Calculated properties

* MnCu$_4$In in F$\bar{4}$3m: r2SCAN+rVV10 net spin moment 0.7 Bohr magnetons per atom
* Pb2Sn2S3Te in Amm2: DFT-LDA (remark: doubtful: the gap is so narrow that the bands may be inverted) m$_h$* (harmonic average over directions) 0.122 m_0
* BaSc$_2$S$_2$Se$_2$ in Cccm: GGA-PBEsol electron band mass 0.85 m_0
* GaAsSiO in P4/nmm, using the CrAsSiO cell parameters: DFT-LDA (remark: doubtful) DOS within ~0.2 eV of E$_F$ 0.455 states/eV per atom
* HfZrMn$_2$Fe$_2$P$_4$ in C222: HSE theoretical band gap E$_g$ 0.0 eV
* LiScAuAl in F$\bar{4}$3m: HSE bulk modulus B 98 GPa
* Ca$_4$GeTe$_5$ in I4: v2-sregTM (remark: doubtful) electron band mass 0.40 m_0
* RbNa2CuO2 in Pnnm: MACE-MPA-0 (machine-learned potential) (remark: without LO-TO splitting) highest phonon wavenumber at q = 0 (without LO–TO splitting) 633 cm^-1
* CaLaPdZn in Amm2: GGA-PBEsol average volume per atom 25 Å³/atom
* wurtzite ZnSe in P63mc: PBEsol+D3 average volume per atom 22 Å³/atom [measured: volume 22.39 Å³/atom (diffraction)]
* SrMgSn$_2$Al in I$\bar{4}$m2: PET-OMAD-S (machine-learned potential) Voigt–Reuss–Hill shear modulus 16.20 GPa, polycrystalline Young's modulus (Hill) 42.77 GPa, C$_{11}$ 68.16 GPa, C$_{12}$ 25.43 GPa, C$_{13}$ 26.81 GPa, C$_{33}$ 62.49 GPa
* Cd$_3$BeS$_3$Te in R3m: PET-OMAD-S (machine-learned potential) Voigt–Reuss–Hill shear modulus 21.08 GPa, polycrystalline Young's modulus (Hill) 56.53 GPa, C$_{11}$ 88.20 GPa, C$_{12}$ 39.89 GPa, C$_{13}$ 44.12 GPa, C$_{33}$ 102.9 GPa
* Ta$_2$AlC MAX phase in P6$_3$/mmc: r2SCAN+SOC DOS within ~0.2 eV of E$_F$ 0.331 states/eV per atom
* Mo$_2$N (dimolybdenum nitride) in P$\bar{3}$1m: PET-OMat-S (machine-learned potential) ΔH$_f$ -0.3 eV per atom [measured: Mo2N (phase not stated): formation enthalpy -19.5 kcal/mol, or -0.282 eV/atom (298.15 K, combustion calorimetry)]
* InTaO$_4$ (indium orthotantalate) in C2/m: DSH theoretical band gap E$_g$ 6.5 eV
* BaCaLa$_2$O$_5$ in Immm: r²SCAN electron band mass 0.80 m_0
* CsK$_3$H$_4$ in I4/mmm, pressurized to 3 GPa: HSE theoretical min. direct gap 3.318 eV
* W$_2$Ni in I4/mcm: HSE average volume per atom 14 Å³/atom
* CaRh$_2$Sn$_2$ in Fmmm: PET-MAD-S 1.6 (machine-learned potential) average volume per atom 22 Å³/atom
* SrSbAsO$_6$ in P312: PET-OMAD-S+D3(BJ) (machine-learned potential) (remark: without LO-TO splitting) highest phonon wavenumber at q = 0 (without LO–TO splitting) 685 cm^-1
* Ag$_3$BiTe$_4$ in I4/mmm: r²SCAN lowest zone-centre optic mode frequency (negative when imaginary) 28.50 cm^-1
* Sr$_2$Lu$_2$AgAuS$_6$ in Amm2: GGA-PBEsol aggregate compressional wave velocity V$_P$ 3.765 km/s, polycrystalline transverse sound velocity 1.915 km/s, θ$_D$^el 230.0 K
* Au2CuAl in P4/mmm: PET-OMAD-S (machine-learned potential) ΔH$_f$ -0.3 eV per atom
* LaRu$_2$SiAs in I4mm, pressurized to 2 GPa: r²SCAN (remark: without LO-TO splitting) highest phonon wavenumber at q = 0 (without LO–TO splitting) 378 cm^-1